crystal, space group, system, experiment, theory, result
ZrHfCSi, P4/mmm, -, -, PBEsol, unit-cell parameter a 3.530 Å; cell length c 5.023 Å; theoretical density 8.220 g/cm3; average nearest-neighbor distance 2.496 Å
scheelite strontium tungstate, -, -, "a = 5.417, c = 11.951 Å (powder, diffraction), density = 6.354 g/cm³ (scheelite)", PBEsol, unit-cell parameter a 5.419 Å; cell length c 11.84 Å; theoretical density 6.408 g/cm3; average nearest-neighbor distance 1.925 Å
tetragonal lithium indium oxide, -, (001) in-plane biaxial strain of +1%, "unstrained LiInO2 (I41/amd): a = 4.312, c = 9.342 Å (single crystal, diffraction)", PBEsol, unit-cell parameter a 4.383 Å; cell length c 9.131 Å; theoretical density 5.823 g/cm3; average nearest-neighbor distance 2.172 Å; shortest In nearest-neighbour distance 2.165 Å; longest center-to-vertex distance in the In coordination polyhedron 2.194 Å
lead metaantimonate (PbSb2O6), P-31m, -, "a = 5.295, c = 5.372 Å (single crystal, single-crystal X-ray diffraction)", PBEsol, unit-cell parameter a 5.334 Å; cell length c 5.366 Å; theoretical density 6.866 g/cm3; average nearest-neighbor distance 2.070 Å; shortest O nearest-neighbour distance 2.010 Å; longest center-to-vertex distance in the O coordination polyhedron 2.010 Å
TiSiC2, P-4m2, -, -, PBEsol, unit-cell parameter a 3.170 Å; cell length c 9.233 Å; theoretical density 3.579 g/cm3; average nearest-neighbor distance 1.939 Å
cubic barium fluoride, Fm-3m, -, "a = 6.184 Å (single crystal), density = 4.83 g/cm³ (cubic, 298 K)", PBEsol, unit-cell parameter a 6.132 Å; theoretical density 5.051 g/cm3; average nearest-neighbor distance 2.655 Å; mean interatomic distance between barium and its 8 nearest neighbouring atoms 2.655 Å
PbFCl-type BaFBr, -, -, "a = 4.508 Å, density = 4.96 g/cm³ (tetragonal)", PBEsol, unit-cell parameter a 4.455 Å; cell length c 7.381 Å; theoretical density 5.355 g/cm3; average nearest-neighbor distance 2.882 Å
ordered Zr0.75Ti0.25N, Cmmm, -, -, PBEsol, unit-cell parameter a 6.321 Å; b lattice parameter 8.953 Å; cell length c 3.170 Å; theoretical density 6.989 g/cm3; average nearest-neighbor distance 2.214 Å